First-principles data

Calculations on RuNiSi2 (space group Pmc21) with PET-OMat-S (machine-learned potential) yield a formation energy of -0.54 eV/atom.
Calculations on WMoS4 (space group P-6m2) (+1.2% biaxial strain in the (0001) plane) with vdW-DF yield a V/N of 20.1 Å^3/atom.
Calculations on hcp Sr with r2SCAN yield a V/N of 57.1 Å^3/atom. Experimentally, Sr (Fm-3m) has a volume of 56.32 Å³/atom (diffraction).
Calculations on CdO (space group Fm-3m) (at 16 GPa) with LDA yield a V/N of 11.4 Å^3/atom. In the lab, CdO (Fm-3m) at ambient pressure shows a volume of 12.95 Å³/atom (diffraction).